DFT results

Within HSE, Ba<sub>3</sub>TiSe<sub>5</sub> [#140] is found to have a calculated smallest direct gap of 1.787 eV.
Experimentally, AlN (P63mc) has a band gap of 6.2 eV (adamantine, 300 K). Within HSE, wurtzite AlN [P63mc] is found to have a calculated smallest direct gap of 5.630 eV.
Within DD-PBE0, Sr<sub>4</sub>P<sub>2</sub>HBr [#166] is found to have a calculated smallest direct gap of 2.763 eV.
ZnHfN2 [I-42d] was studied in HSE, where its calculated smallest direct gap equals 3.827 eV.
Within HSE, SrCaZnAs<sub>2</sub> [#36] (+1.6% (100) biaxial strain, out-of-plane dimension fixed) is found to have a calculated smallest direct gap of 1.327 eV, an energy relative to the unstrained cell of 4.062 meV/atom and a mean in-plane stress, positive in tension of 1.552 GPa.
KAuI2 [C2/m] (on the lattice of TlAuI2) was studied in B1WC, where its calculated smallest direct gap equals 4.037 eV.
GaB<sub>2</sub>As<sub>3</sub> [#119] was studied in SCAN0, where its calculated smallest direct gap equals 2.002 eV.
ordered Mg<sub>0.5</sub>Cd<sub>0.5</sub>GeAs<sub>2</sub> [#82] was studied in HSE, where its calculated smallest direct gap equals 1.025 eV.
Measurements on unstrained HfO2 (monoclinic, P21/c) find a smallest direct gap of 5.61 eV (powder, 300 K, diffuse reflectance). HfO2 [Pca21] (+0.5% uniaxial strain along [100]) was studied in HSE, where its calculated smallest direct gap equals 6.321 eV.
Within HSE, Al<sub>3</sub>PAsSb [#8] is found to have a calculated smallest direct gap of 1.498 eV.
Ba<sub>2</sub>LaTaO<sub>6</sub> [#12] (biaxial ε<sub>∥</sub> = -1%, (001) plane) was studied in GW (G0W0@HSE06), where its calculated smallest direct gap equals 5.662 eV.
Rb<sub>2</sub>ThAu<sub>2</sub>Se<sub>4</sub> [#12] (constrained to the Rb<sub>2</sub>ThAu<sub>2</sub>Te<sub>4</sub> lattice) was studied in HSEsol, where its calculated smallest direct gap equals 1.772 eV.
Experimentally, unstrained CaMoO4 (I41/a) has a band gap of 4.76 eV (single crystal, optical absorption edge). scheelite-type CaMoO4 [I41/a] (+2% biaxial strain in the (110) plane) was studied in DD-RSH-CAM, where its calculated smallest direct gap equals 6.471 eV.
Within HSE, MgZn<sub>2</sub>S<sub>3</sub> [#186] is found to have a calculated smallest direct gap of 3.595 eV.
As measured, unstrained C (Fd-3m) has a smallest direct gap of 7.3 eV (ultraviolet reflectance with Kramers-Kronig analysis). diamond (C) (biaxial ε<sub>∥</sub> = -2.4%, (110) plane) was studied in GGA-PBEsol, where its calculated smallest direct gap equals 5.240 eV.
Within HSE, ZnGeO<sub>3</sub> ilmenite (constrained to the ZnTiO<sub>3</sub> lattice) is found to have a calculated smallest direct gap of 4.121 eV.
Na<sub>2</sub>SnBr<sub>4</sub> [#65] was studied in HSE, where its calculated smallest direct gap equals 3.611 eV.
In experiments on ZnS (8H, P63mc) at ambient pressure, the band gap is 3.83 eV. 8H-ZnS [P63mc] (at 6 GPa) was studied in r2SCAN+D4, where its calculated smallest direct gap equals 3.078 eV.
Within GGA-PBEsol, NaAgAl<sub>2</sub>S<sub>4</sub> [#82] (+2% (001) biaxial strain, out-of-plane dimension fixed) is found to have a calculated smallest direct gap of 2.358 eV.
Within HSE, Cd<sub>4</sub>SnTe<sub>5</sub> [#160] (constrained to the Cd<sub>4</sub>ZnTe<sub>5</sub> lattice) is found to have a calculated smallest direct gap of 1.719 eV.
When GeO2 (P42/mnm) is measured, the band gap is 4.68 eV (rutile, 10 K, optical absorption). Within SCAN+rVV10, argutite (GeO<sub>2</sub>) is found to have a calculated smallest direct gap of 2.306 eV.
Cu<sub>2</sub>CdI<sub>4</sub> [#121] was studied in HSE, where its calculated smallest direct gap equals 2.683 eV.
MgAl<sub>2</sub>Se<sub>4</sub> [#121] was studied in HSE06+D3(BJ), where its calculated smallest direct gap equals 3.234 eV.
Within r2SCAN+rVV10, Ba<sub>2</sub>LaNbO<sub>6</sub> [#148] (biaxial ε<sub>∥</sub> = +0.8%, (0001) plane) is found to have a calculated smallest direct gap of 3.685 eV.